Calculated properties

## beta-MgPd3 [Pm-3m], Ce substituting for Mg, 25% Ce
revPBE results
remark: doubtful: the average over energy may be far from the value at the Fermi level itself, and can even change the other way
density of states within about 0.4 eV of the Fermi level: 0.830 states/eV per atom

## GaAl₂PAs₂ [No. 44], (010) slab, thickness t = 12.0 Å
HSE06@PBE results
theoretical smallest direct gap: 2.320 eV

## YScAl2N4 [Pmmm]
PET-OMat-S (machine-learned potential) results
volume: 11.2 Å³/atom

## Ni2Zn2SbAs [P4mm], Ga substituting for As, 1 in 4
LDA results
density of states within about 0.4 eV of the Fermi level: 0.381 states/eV per atom

## MnFe₅ [No. 164], chromium at the iron position (Cr_Fe) (next to 6 Fe and 2 Mn), 20% Cr substitution
AM05 results
remark: doubtful
density of states within about 0.4 eV of the Fermi level: 0.953 states/eV per atom
spin polarisation near the Fermi level: 7.52 %
net spin moment of the cell: 8.467 μB
largest spin moment on one atom: 2.008 μB

## cobalt(II) selenide [No. 194], (101̄0) slab, thickness t = 9.2 Å
SevenNet-0 (machine-learned potential) results
surface energy: 0.31 J/m2

## CoNi₃Si₈ [No. 47]
PBEsol results
density of states within about 0.4 eV of the Fermi level: 0.191 states/eV per atom

## AuBr [P42/ncm], sheet, 1 layer
MS2 results
hole mass (harmonic mean over directions): 0.326 m_e

## BaAl4 [I4/mmm], (100) surface, 6.8 Å film
PBE results
remark: doubtful: it includes the strain energy of another functional's geometry
surface energy: 0.81 J/m2

## LiNbO3-type lithium tantalate, (112̄0) slab, thickness t = 7.7 Å
r2SCAN results
surface energy: 1.54 J/m2

## MnBiSbTe₄ [No. 160], freestanding sheet, 2-layer
r2SCAN results
ionization energy: 4.50 eV

## chalcopyrite copper gallium diselenide, (110) slab, thickness t = 4.0 Å
PBE+D3(BJ) results
remark: doubtful: it includes the strain energy of another functional's geometry
surface energy: 0.51 J/m2

## MoReS4 [Pm], sheet, 1 layer
PBE+D3(BJ) results
work function: 4.47 eV

## C14 ZrOs₂, neutral zirconium-site vacancy (V_Zr), 36-site supercell
PBE results
mean outward shift of the defect site's first shell of neighbours: -0.039 Å
largest shift of a host atom: 0.238 Å

## Pb3SeTe2 [I4/mmm]
PBEsol results
energy of formation: -0.40 eV/atom

## HfZrO4 [P21], (100) surface, 15.3 Å film
PBE results
theoretical band gap: 3.51 eV

## CsCl-type cesium iodide
MACE-MPA-0 (machine-learned potential) results
volume: 51.2 Å³/atom
observed: volume 47.62 Å³/atom (diffraction)

## ilmenite-type lithium niobate [No. 148]
PET-OMat-S (machine-learned potential) results
volume: 11.6 Å³/atom
observed: volume 11.26 Å³/atom (diffraction)

## La₂OS₂ [No. 62]
PBE results
volume: 23.4 Å³/atom

## W₂Mo₂Se₆TeS, freestanding sheet
PBE results
remark: doubtful
electron affinity: 3.74 eV

## Ta₂NbWMo₂ [No. 35], (010) slab, thickness t = 4.6 Å
PET-OMat-S (machine-learned potential) results
surface energy: 2.48 J/m2

## zirconium triselenide [No. 11], freestanding sheet, 2-layer
r²SCAN+D3(BJ) results
cleavage energy: 0.37 J/m2

## NaLi₃S₆ [No. 8]
PBE results
remark: doubtful: it includes the strain energy of another functional's geometry
energy of formation: -0.68 eV/atom

## GeGaSbTe4 [R3m], sheet, 2 layers
optB88-vdW results
remark: doubtful
work function: 5.15 eV